| formula | space group | case | method | remark | result | observed |
|---|---|---|---|---|---|---|
| MnNiO2 | #123 | - | DFT (r2SCAN) | doubtful: it includes the strain energy of another functional's geometry | formation enthalpy -1.47 eV atom⁻¹ | - |
| SiO2 | #15 | -0.75% uniaxial strain along [100] | non-SCC DFTB (tight binding) | - | cell volume per atom 13.9 Å³/atom | unstrained SiO2 (P3221): volume 12.55 Å³/atom (diffraction) |
| Li2TaNbO6 | R-3 | +0.8% uniaxial strain along [0001] | HSE06@PBE | doubtful: the k-points may have missed a band edge, or a crossing of bands | calculated bandgap energy 4.90 eV | - |
| MnFe2Ni3 | #47 | - | DFT (PBEsol) | - | electronic DOS in a window of about ±0.2 eV centered on the Fermi energy 1.082 states/eV per atom; spin polarization P close to the Fermi level 27.60 %; highest spin moment of any atom 2.432 μB | - |
| Zn2SeTe | P3m1 | - | DFT (PBEsol) | - | cell volume per atom 25.1 Å³/atom | - |
| BaCaCr2O6 | P4/mmm | spins ferromagnetic | r2SCAN+rVV10 | - | electronic DOS in a window of about ±0.2 eV centered on the Fermi energy 0.657 states/eV per atom; spin polarization P close to the Fermi level 100 %; highest spin moment of any atom 1.999 μB | - |
| Cr2PI | #31 | - | DFT (PBE) | - | maximum first-shell bond length around chromium 2.461 angstrom | - |
| trigonal Mg3Sb2 | - | -0.5% biaxial strain in the (11-20) plane | PET-OMat-S (machine-learned potential) | without LO-TO splitting | highest optical phonon frequency at Γ 239 1/cm | - |
| HfZr3WC5 | R3m | - | vdW-DF-cx | - | electronic DOS in a window of about ±0.2 eV centered on the Fermi energy 0.232 states/eV per atom | - |
| HfOs | Pm-3m | +2% biaxial strain in the (111) plane, other dimensions held | MACE-MPA-0 (machine-learned potential) | - | E_strained − E_unstrained 22.34 meV per atom; mean in-plane stress (negative in compression) 9.919 GPa | - |
| wurtzite ZnTe | P63mc | - | DFT (PBEsol) | - | cell volume per atom 28.0 Å³/atom | volume 27.59 Å³/atom (diffraction) |
| Na6CTe | Pmmm | - | WC | - | formation enthalpy 0.22 eV atom⁻¹ | - |
| Ge5CSi10 | #1 | - | PET-MAD-S 1.6 (machine-learned potential) | - | isotropic shear modulus μ (Hill approximation) 57.81 GPa; Young's modulus E in the Hill approximation 142.8 GPa | - |
| TiMoRu2 | #123 | - | DFT (r2SCAN) | - | formation enthalpy -0.30 eV atom⁻¹ | - |
| Cs2LiFeF6 | P-3m1 | on the lattice of Rb2LiFeF6 | AM05 | - | net spin moment 0.50 Bohr magnetons per atom | - |
| RhAl3 | #123 | - | DFT (PBE) | - | softest optical mode frequency at q = 0 (negative if unstable) 91.74 1/cm | - |
| SnWO5 | #31 | -4.5% biaxial strain in the (010) plane | PBE0@PBE | - | calculated bandgap energy 3.56 eV | - |
| TiTa2NbCo8 | #160 | -0.8% uniaxial strain along [0001] | DFT (PBEsol) | - | calculated bandgap energy 0.00 eV | - |
| Cs2AgYCl6 | #225 | - | AM05 | - | Poisson's ratio from the Hill-averaged bulk and shear moduli 0.360; polycrystalline P-wave velocity 3.093 km s⁻¹; transverse elastic wave velocity in the polycrystal 1.445 km s⁻¹; Debye temperature (elastic) 155.0 K | - |
| WMoSe2Te2 | P3m1 | -1.5% uniaxial strain along [11-20] | GW (G0W0 from PBE) | - | calculated Eg^dir 1.582 eV | - |
| CdPTe3 | #12 | -0.75% uniaxial strain along [100] | PBE+D3(BJ) | doubtful | hole eff. mass (directional harmonic avg.) 0.417 mₑ | - |
| HfZr3O8 | #21 | - | DFT (PBE) | - | CBM effective mass 0.65 mₑ | - |
| W4S3Se4Te | P3m1 | at 0.5 GPa | PET-OMat-S+D3(BJ) (machine-learned potential) | - | cell volume per atom 19.4 Å³/atom | - |
| K3PtO2 | #136 | - | DFT (PBE) | - | formation enthalpy -0.97 eV atom⁻¹ | - |